Calculated properties

Task: estimate the DFT-r2SCAN result for the (001) surface of CoZnGa (Pmmm).
Answer: work function Φ 4.28 eV

Q: What does a photovoltaic cell's simulation (drift-diffusion, with HSE06's gap and AMSET on r²SCAN's bands) give for SnAs2S6 (R3)?
A: The photovoltaic efficiency η in sunlight is 7.67 %, the FF under sunlight is 80 %, the short-circuit current density J_sc normalized to solar irradiance is 93 mA/W and the PV cell open circuit voltage under solar irradiation is 1.03 V.

Q: What does DFT-r2SCAN give for a (001)-oriented Cu2Al2TeS3 surface (C2, #5)?
A: The surface energy γ is 0.45 J m⁻².

Task: estimate the r²SCAN+U+rVV10 result for Ti2SnO6 (P42/mnm).
Answer: elastic shear modulus 111 GPa and Young's modulus E 286 GPa

Q: What does DFT-r2SCAN give for a (100)-oriented CaRh surface (Cmcm, #63)?
A: The work function Φ is 2.20 eV.

Task: estimate the DFT-HSE06 result for SiTe (R3m, #160).
Answer: theoretical bandgap energy 0.12 eV
When SiTe (amorphous) is measured, the optical gap is 1.24 eV (mobility edge to mobility edge transition, pump-probe reflectivity).

Q: What does DFT-r2SCAN give for Ag2MgSiSe3S (Cm, #8)?
A: The mean atomic volume is 24.2 Å³ per atom.

Task: estimate the DFT-r2SCAN result for AlSiCN (Pca2_1, #29).
Answer: magnetic moment 0.00 Bohr magnetons per atom

Task: estimate the r²SCAN+U result for Ni3(PO4)(P2O7) (P2_1/c, #14).
Answer: maximum on-site magnetic moment 1.73 μB, saturation magnetization 0.00 T and lowest energy among non-FM spin configurations, referenced to FM -5 meV per magnetic atom

Task: estimate the r²SCAN-L result for NaPtPb2 (Cmcm, #63).
Answer: magnetic moment 0.00 Bohr magnetons per atom

Task: estimate the r²SCAN+U result for SnV6O12 (I4/m, #87) (along: 0 0 1).
Answer: c-axis ideal tensile strength σ_ideal 18.9 GPa and critical strain at the ideal tensile strength 12 %

Q: What does DFT-r2SCAN give for Zn2CrN3 (Cmc2_1, #36)?
A: The formation enthalpy is -0.29 eV per atom.

Task: estimate the OFR2 result for PtAg2 (P-3m1).
Answer: formation enthalpy -0.05 eV per atom

Task: estimate the DFT-HSE06 result for CuCd2InSe4 (I-42m, #121).
Answer: theoretical bandgap energy 1.01 eV
As measured, CuCd2InSe4 (alloy, F-43m) has a band gap of 1.05 eV.

Task: estimate the DFT-HSE06 result for Be2SeS (P-4m2).
Answer: theoretical bandgap energy 3.41 eV

Q: What does DFT-r2SCAN give for RaPd3P2 (C2/m, #12)?
A: The formation enthalpy is -0.69 eV per atom.

Q: What does DFT-r2SCAN give for the (100) surface of LiMgAs (F-43m)?
A: The surface energy γ is 0.12 J m⁻².

Task: estimate the r²SCAN+rVV10 result for Y2PtSn (P21/m).
Answer: mean atomic volume 24.8 Å³ per atom

Q: What does DFT-r2SCAN give for the (01-15) surface of Ba3ZnO4 (R-3c) (remark: perhaps lowered by a distortion)?
A: The surface energy γ is 0.70 J m⁻².

Q: What does optB86b-vdW give for PdSe2I (Pmma)?
A: The magnetic moment is 0.00 Bohr magnetons per atom.

Task: estimate the r²SCAN+DMFT at 600 K with a fixed double counting result for Fe3NiSi (R-3m, #166) (double counting: fixed, bands: r2scan, kelvin: 600).
Answer: share of the density of states projected onto magnetic ions at the poorer gap edge in dynamical mean-field theory (0 if there is no gap or a wide band sets it) 0.00 % and DMFT average long-lived local moment per Fe atom 1.61 μB

Task: estimate the DFT-HSE06 result for Cr6O11 (P-1, #2).
Answer: magnetic moment 0.82 Bohr magnetons per atom

Task: estimate the DFT-r2SCAN result for Sc2O2S (P6_3/mmc, #194).
Answer: compression modulus 151 GPa

Q: What does the RPA on a reaction (on r²SCAN's orbitals, with some energies from r²SCAN) give for BiAl(BO3)2 (C2, #5) (remark: from its rivals)?
A: The mean discharge potential against lithium with a lower cut-off of 1.5 V from the random-phase approximation (RPA) is 2.67 V.